Simulation summary

Formula & Space group & System & Method & Volume [Å³/atom] & lab value \\
\hline
ZnAlGaSe2STe & P1 & - & HSE06 & 25.3 & - \\
Cu2NiSc3 & No. 123 & - & r2SCAN+rVV10 & 16.3 & - \\
Zn2BeSTe2 & No. 186 & (11-20) biaxial strain, ε = -1.5% & HSE06 & 23.2 & - \\
BeTe & Cmc21 & - & r2SCAN & 22.7 & - \\
ordered Hf0.5Zr0.5GeO4 & No. 119 & - & r2SCAN & 11.7 & - \\
Zr2Ti2GeSi & P4mm & +2% biaxial strain in the (001) plane & HISS & 18.2 & - \\
CaTaNO2 & I4/mcm & - & r2SCAN & 12.1 & - \\
Ag2Ti & No. 191 & - & EAM (force field) & 17.8 & - \\
Ni4PtNb & No. 216 & - & AM05 & 11.9 & - \\
Pd2Si & No. 166 & - & optB86b-vdW & 14.9 & Pd2Si (P-62m): volume = 13.94 Å³/atom (diffraction) \\
α-nitrogen (N) & - & P = 2 GPa & MACE-MPA-0+D3(BJ) (machine-learned potential) & 18.4 & - \\
ordered AlP0.75Sb0.25 & No. 25 & - & HISS+SOC & 22.2 & - \\